Relaxed structures from a DFT study of Pd on Ga's site in GaN (P63mc)

They can include metastable forms and reference structures, such as a clean host or a free molecule. Learned potentials proposed many of the starting structures, and made any amorphous part.

A periodic cell (Ga35N36Pd, charge +1, net moment 4 μB), relaxed in HSE06:
72
Lattice="9.5516 0 0 4.7758 8.2719 0 0 0 10.3689" pbc="T T T"
Ga 6.358 1.849 0.003
Ga 3.206 1.85 0.004
Ga 7.958 4.61 0.001
Ga 11.164 4.607 0.002
Ga 6.383 7.341 0.001
Ga 12.74 7.338 0.002
N 4.779 4.595 1.95
N 9.555 7.352 1.949
N 3.187 1.837 1.957
N 6.369 1.839 1.955
N 7.961 4.596 1.956
N 11.146 4.593 1.956
N 12.737 7.349 1.955
N 6.372 7.351 1.955
N 9.551 1.837 2.086
Ga 1.605 0.907 2.609
Ga 4.771 0.912 2.59
Ga 7.94 0.905 2.609
Ga 3.184 3.673 2.59
Ga 6.365 3.675 2.591
Ga 9.549 3.691 2.609
Ga 4.777 6.431 2.59
Ga 7.959 6.431 2.589
Ga 11.14 6.43 2.589
N 4.785 0.921 4.539
N 3.196 3.683 4.539
N 6.375 3.683 4.541
N 4.786 6.436 4.54
N 7.971 6.44 4.538
N 11.15 6.439 4.539
N 1.609 0.919 4.559
N 7.96 0.919 4.558
N 9.56 3.69 4.559
Ga 9.564 1.846 5.181
Ga 3.202 1.85 5.186
Ga 6.374 1.85 5.186
Ga 4.788 4.604 5.189
Ga 7.968 4.606 5.188
Ga 11.163 4.606 5.187
Ga 6.381 7.353 5.187
Ga 9.565 7.359 5.19
Ga 12.749 7.352 5.186
N 3.196 1.845 7.126
N 6.365 1.845 7.127
N 9.555 1.838 7.137
N 4.781 4.597 7.136
N 7.956 4.6 7.129
N 11.157 4.599 7.126
N 6.371 7.345 7.128
N 12.74 7.344 7.126
N 9.556 7.354 7.137
Ga 1.604 0.913 7.749
Ga 7.95 0.912 7.749
Ga 4.776 0.92 7.78
Ga 3.187 3.677 7.779
Ga 6.369 3.677 7.78
Ga 9.555 3.687 7.751
Ga 4.777 6.433 7.779
Ga 7.959 6.432 7.783
Ga 11.146 6.431 7.781
N 1.709 0.863 9.679
N 4.781 0.924 9.73
N 7.856 0.859 9.683
N 3.195 3.683 9.73
N 6.376 3.682 9.731
N 9.562 3.806 9.679
N 4.785 6.439 9.731
N 7.969 6.438 9.728
N 11.151 6.435 9.73
Pd 9.558 1.839 10.362
Ga 4.785 4.601 10.364
Ga 9.56 7.355 10.361

A periodic cell (Ga35N36Pd, charge +1, net moment 2 μB), relaxed in HSE06 with forces of up to 0.17 eV/Å left:
72
Lattice="9.5516 0 0 4.7758 8.2719 0 0 0 10.3689" pbc="T T T"
Ga 3.207 1.856 0.013
Ga 6.36 1.875 0.025
Ga 4.779 4.593 0.008
Ga 7.941 4.626 0.015
Ga 11.172 4.612 0.013
Ga 6.38 7.317 0.014
Ga 12.762 7.319 0.024
Ga 9.558 7.354 0.009
N 3.182 1.835 1.952
N 6.369 1.839 1.957
N 9.542 1.837 2.049
N 4.775 4.592 1.956
N 7.955 4.6 1.956
N 11.144 4.595 1.952
N 6.369 7.346 1.955
N 12.739 7.349 1.958
N 9.554 7.352 1.954
Ga 1.612 0.898 2.606
Ga 4.776 0.916 2.596
Ga 7.931 0.9 2.62
Ga 3.184 3.675 2.599
Ga 6.367 3.679 2.603
Ga 9.546 3.708 2.607
Ga 4.779 6.428 2.603
Ga 7.965 6.437 2.6
Ga 11.142 6.434 2.598
N 1.604 0.917 4.55
N 4.783 0.922 4.544
N 3.192 3.681 4.544
N 6.372 3.681 4.549
N 4.782 6.432 4.548
N 7.969 6.439 4.545
N 11.15 6.439 4.545
N 7.958 0.917 4.559
N 9.557 3.69 4.551
Ga 3.196 1.845 5.177
Ga 6.368 1.846 5.184
Ga 9.558 1.844 5.156
Ga 4.781 4.597 5.19
Ga 7.959 4.605 5.181
Ga 11.156 4.603 5.178
Ga 6.375 7.347 5.179
Ga 12.743 7.347 5.183
Ga 9.558 7.356 5.184
N 3.196 1.84 7.131
N 6.371 1.841 7.141
N 9.561 1.842 7.124
N 4.779 4.593 7.145
N 7.955 4.601 7.132
N 11.155 4.602 7.132
N 6.371 7.342 7.13
N 12.743 7.349 7.139
N 9.557 7.353 7.14
Ga 1.605 0.911 7.715
Ga 7.97 0.921 7.712
Ga 9.555 3.691 7.721
Ga 4.782 0.918 7.765
Ga 3.187 3.676 7.771
Ga 6.372 3.68 7.774
Ga 4.782 6.43 7.773
Ga 7.965 6.435 7.773
Ga 11.148 6.436 7.767
N 1.657 0.86 9.675
N 4.795 0.923 9.73
N 7.957 0.908 9.709
N 3.186 3.677 9.731
N 6.377 3.685 9.734
N 9.541 3.777 9.676
N 4.788 6.431 9.733
N 7.974 6.444 9.729
N 11.157 6.449 9.731
Pd 9.554 1.833 10.346

A periodic cell (Ga35N36Pd, charge +1, net moment 4 μB), relaxed in DD-RSH-CAM with forces of up to 0.21 eV/Å left:
72
Lattice="9.5516 0 0 4.7758 8.2719 0 0 0 10.3689" pbc="T T T"
Ga 6.357 1.849 0.001
Ga 11.163 4.608 0
Ga 6.383 7.339 0.001
Ga 12.739 7.338 -0.001
N 9.555 7.352 1.95
N 3.187 1.839 1.955
N 6.369 1.84 1.956
N 4.78 4.595 1.952
N 7.963 4.597 1.956
N 11.146 4.593 1.958
N 6.37 7.352 1.958
N 12.739 7.351 1.956
N 9.553 1.835 2.084
Ga 1.605 0.905 2.611
Ga 4.772 0.909 2.593
Ga 7.938 0.907 2.609
Ga 3.182 3.68 2.596
Ga 6.364 3.676 2.59
Ga 9.548 3.688 2.609
Ga 4.776 6.427 2.59
Ga 7.956 6.432 2.588
Ga 11.14 6.429 2.591
N 4.786 0.922 4.539
N 3.196 3.683 4.542
N 6.376 3.685 4.541
N 4.786 6.437 4.54
N 7.97 6.44 4.538
N 11.151 6.44 4.54
N 1.609 0.918 4.558
N 7.96 0.919 4.557
N 9.56 3.69 4.559
Ga 9.565 1.846 5.182
Ga 3.203 1.851 5.186
Ga 6.374 1.85 5.187
Ga 4.788 4.604 5.19
Ga 7.969 4.607 5.188
Ga 11.163 4.605 5.186
Ga 6.381 7.353 5.188
Ga 9.564 7.359 5.19
Ga 12.749 7.352 5.187
N 3.195 1.845 7.125
N 6.365 1.847 7.128
N 9.555 1.837 7.139
N 4.781 4.596 7.138
N 7.955 4.599 7.129
N 11.158 4.599 7.128
N 6.37 7.343 7.129
N 12.741 7.343 7.127
N 9.556 7.354 7.139
Ga 1.606 0.912 7.748
Ga 7.95 0.911 7.746
Ga 9.556 3.689 7.749
Ga 4.777 0.922 7.778
Ga 3.188 3.677 7.78
Ga 6.37 3.679 7.78
Ga 4.777 6.432 7.779
Ga 7.96 6.431 7.78
Ga 11.148 6.432 7.779
N 1.706 0.86 9.679
N 4.782 0.924 9.73
N 7.856 0.859 9.682
N 3.195 3.682 9.734
N 6.377 3.682 9.733
N 9.562 3.804 9.679
N 4.786 6.439 9.733
N 7.969 6.438 9.728
N 11.151 6.436 9.731
Ga 3.203 1.847 10.364
Pd 9.558 1.838 10.358
Ga 4.785 4.601 10.364
Ga 7.96 4.611 10.366
Ga 9.558 7.356 10.358

A periodic cell (Ga35N36Pd, charge +1, net moment 2 μB), relaxed in DD-RSH-CAM with forces of up to 0.18 eV/Å left:
72
Lattice="9.5516 0 0 4.7758 8.2719 0 0 0 10.3689" pbc="T T T"
Ga 3.208 1.856 0.012
Ga 6.358 1.879 0.027
Ga 4.779 4.595 0.007
Ga 7.94 4.626 0.014
Ga 11.172 4.611 0.012
Ga 6.381 7.318 0.014
Ga 12.763 7.317 0.027
Ga 9.559 7.354 0.009
N 3.182 1.836 1.952
N 6.365 1.84 1.959
N 9.537 1.832 2.047
N 4.774 4.591 1.957
N 7.955 4.6 1.956
N 11.142 4.593 1.952
N 6.368 7.345 1.956
N 12.738 7.348 1.959
N 9.554 7.351 1.955
Ga 1.613 0.899 2.604
Ga 4.774 0.915 2.597
Ga 7.927 0.899 2.619
Ga 3.183 3.675 2.599
Ga 6.367 3.68 2.604
Ga 9.544 3.705 2.605
Ga 4.778 6.427 2.603
Ga 7.964 6.436 2.599
Ga 11.142 6.432 2.598
N 1.604 0.917 4.549
N 4.783 0.921 4.546
N 3.192 3.681 4.546
N 4.783 6.433 4.55
N 7.969 6.439 4.545
N 11.149 6.439 4.546
N 7.957 0.917 4.559
N 6.372 3.681 4.551
N 9.556 3.69 4.55
Ga 3.196 1.845 5.176
Ga 6.367 1.846 5.183
Ga 9.558 1.843 5.153
Ga 4.781 4.597 5.189
Ga 7.958 4.605 5.18
Ga 11.155 4.602 5.178
Ga 6.375 7.347 5.179
Ga 12.742 7.347 5.182
Ga 9.558 7.356 5.185
N 3.198 1.84 7.132
N 6.372 1.841 7.142
N 9.562 1.842 7.123
N 4.778 4.593 7.147
N 7.954 4.6 7.133
N 11.156 4.602 7.132
N 6.372 7.342 7.131
N 12.743 7.35 7.141
N 9.557 7.354 7.142
Ga 1.607 0.912 7.712
Ga 7.972 0.922 7.707
Ga 9.556 3.691 7.717
Ga 4.784 0.918 7.765
Ga 3.187 3.676 7.772
Ga 6.372 3.68 7.774
Ga 4.783 6.431 7.773
Ga 7.966 6.435 7.772
Ga 11.149 6.437 7.767
N 1.659 0.859 9.672
N 4.799 0.923 9.731
N 7.961 0.912 9.713
N 3.188 3.678 9.733
N 6.377 3.686 9.735
N 9.54 3.778 9.674
N 4.789 6.432 9.734
N 7.975 6.444 9.73
N 11.159 6.451 9.732
Pd 9.55 1.831 10.342
